Simulation summary

Task: estimate the r²SCAN+rVV10 result for CoNiPt (P3m1, No. 156).
Answer: magnetic moment 1.0 μB per atom

Q: What does rev-vdW-DF2 give for C2HfTa3 (C2/m, No. 12)?
A: The density of states within about 0.4 eV of the Fermi level is 0.507 states/eV per atom.

Q: What does HSE give for AgBa4NiO8 (Cmmm, No. 65) (+2% uniaxial strain parallel to [100])?
A: The largest spin moment on one atom is 0.141 μB.

Q: What does PET-MAD-S 1.6 (machine-learned potential) give for Si-III?
A: The volume is 18 Å³ per atom.
When Si (Ia-3) is measured, the volume is 18.26 Å³/atom (diffraction).

Q: What does r²SCAN give for CaMnSb2 (P4/nmm) (-1.5% biaxial strain in the (001) plane)?
A: The largest spin moment on one atom is 4.054 μB, the energy relative to the unstrained cell is 4.459 meV/atom and the mean in-plane stress, positive in tension is -1.868 GPa.

Task: estimate the HSE result for Be4Se5TeZn2 (P3m1, No. 156).
Answer: calculated band gap 2.9 eV

Q: What does r²SCAN give for Au2KO4P (I-42m, No. 121)?
A: The density is 7.554 g/cm³, the mean distance to the nearest neighbour is 1.907 Å, the lattice constant a is 5.931 Å, the lattice constant c is 6.598 Å and the mean distance from the Au site to its 4 nearest neighbours is 2.378 Å.

Task: estimate the HSE06+D3 result for Se12Ti3Zr (Cm, No. 8) (-1% uniaxial strain parallel to [100]).
Answer: calculated smallest direct gap 0.934 eV, energy relative to the unstrained cell 0.863 meV/atom and uniaxial stress, positive in tension -1.077 GPa